DFT results

formula  symmetry  system  experiment  functional  remark  result
ordered Mg0.75Cd0.25Te  No. 115  Se_Te (next to 2 Cd and 2 Mg), 1 of 16 replaced  Mg0.75Cd0.25Te (alloy, F-43m): band gap = 2.8 eV (film)  B1WC  -  theoretical largest Eg near the Fermi energy 2.644 eV; theoretical occupied-unoccupied gap 2.644 eV
2H-GaP  -  Al_Ga, 1 of 24 replaced  GaP (P63mc): band gap = 2.19 eV (nanostructure, film, 10 K, photoluminescence excitation)  r²SCAN+D3(BJ)  -  theoretical largest Eg near the Fermi energy 1.760 eV; theoretical occupied-unoccupied gap 1.760 eV
Ba3Rh2BiO9  No. 164  neutral C_i, 30 atoms/cell  -  HISS  -  theoretical largest Eg near the Fermi energy 0.715 eV; theoretical occupied-unoccupied gap 0.261 eV; net magnetic moment of the simulation cell (spin only) 2 Bohr magnetons; max. atomic spin moment ms 1.011 Bohr magnetons
YScN2  No. 12  -  -  HSE  -  theoretical largest Eg near the Fermi energy 1.035 eV; theoretical occupied-unoccupied gap 1.035 eV
LuPO4  No. 88  neutral V_O, 24 atoms/cell  undoped LuPO4 (I41/amd): band gap = 8.27 eV (approximate)  r²SCAN  -  theoretical largest Eg near the Fermi energy 4.519 eV; theoretical occupied-unoccupied gap 4.519 eV
Mg2ZnO3  No. 131  Hg_Zn, 1 of 8 replaced  -  SCAN0  -  theoretical largest Eg near the Fermi energy 4.233 eV; theoretical occupied-unoccupied gap 4.233 eV
K4BaU3O12  Im-3m  F substituting for O (next to 2 U), 1 in 24  -  LDA+U  -  theoretical largest Eg near the Fermi energy 1.764 eV; theoretical occupied-unoccupied gap 0.000 eV
Ba3In2O5Cl2  I4/mmm  S substituting for Cl, 1 in 4  -  HSE  -  theoretical largest Eg near the Fermi energy 2.247 eV; theoretical occupied-unoccupied gap 0.000 eV; net magnetic moment of the simulation cell (spin only) 1 Bohr magnetons; max. atomic spin moment ms 0.367 Bohr magnetons
Ruddlesden–Popper Sr3Ti2O7  -  Ga_Ti, 1 of 8 replaced  undoped Sr3Ti2O7 (I4/mmm): band gap = 3.44 eV (powder, 295 K, diffuse reflectance)  HSE  -  theoretical largest Eg near the Fermi energy 3.034 eV; theoretical occupied-unoccupied gap 0.000 eV; max. atomic spin moment ms 0.135 Bohr magnetons
YTlSSe  No. 186  -  -  HSE  -  theoretical largest Eg near the Fermi energy 1.926 eV; theoretical occupied-unoccupied gap 1.926 eV
orpiment (As2S3)  P21/c  -  band gap = 2.5 eV (monoclinic)  DD-PBE0  -  theoretical largest Eg near the Fermi energy 2.709 eV; theoretical occupied-unoccupied gap 2.709 eV
CsRbPdS2  No. 44  neutral V_Pd, 35 atoms/cell  -  DD-r²SCANH  doubtful  theoretical largest Eg near the Fermi energy 1.883 eV